When GaInNa₂Se₄ in I-4 is calculated with LDA, the wavenumber of the lowest-lying optical phonon at the Brillouin zone centre (negative if imaginary) is 46.09 cm^-1.

We ran mBEEF on 2H-WSe₂ and found that its computed lowest direct bandgap is 1.522 eV. Experiment gives it a smallest direct gap of 1.62 eV (300 K, piezoreflectance).

When SnGe₃S₂Se₂ in R3m (under biaxial strain of -1% in the (0001) plane) is calculated with PET-OMat-S (machine-learned potential), the total energy per atom referenced to zero strain is 0.829 meV atom⁻¹ and the average of the two in-plane principal stresses (tension taken as positive) is -0.550 GPa.

We ran AM05 on MgCd in P4/mmm and found that its density of states N(E) averaged over approximately EF ± 0.2 eV is 0.337 states/eV per atom, its unscreened plasma energy averaged over polarisation directions is 8.838 eV, its Drude plasma frequency for light polarized in the basal plane is 8.557 eV, its unscreened plasma frequency along c is 9.375 eV, its ⟨ρλ⟩ (orientational average) is 8.853 10⁻¹⁶ Ω m² and its resistivity–mean free path product in the basal plane is 9.400 10⁻¹⁶ Ω m².

We ran GGA-PBEsol on Cd6ZnS2Se5 in R3m and found that its enthalpy of formation is -0.59 eV atom⁻¹.

We ran HSE06+D3(BJ) on Ti2S3Te in P3m1 and found that its computed band-gap energy is 0.00 eV.

We ran r2SCAN+D3(BJ)-ATM on Mg2Zn2SSe3 in P3m1 (-2% uniaxial strain along [11-20]) and found that its total energy per atom referenced to zero strain is 1.915 meV atom⁻¹ and its uniaxial tensile stress (negative in compression) is -1.331 GPa.

We ran r²SCAN on GaAlO2 in R-3m (+2.4% uniaxial strain along [1-100], other dimensions held) and found that its mean NN distance is 1.936 Å, its minimum distance from Al to its nearest neighbors is 1.896 Å and its longest Al bond length in the first coordination shell is 1.921 Å.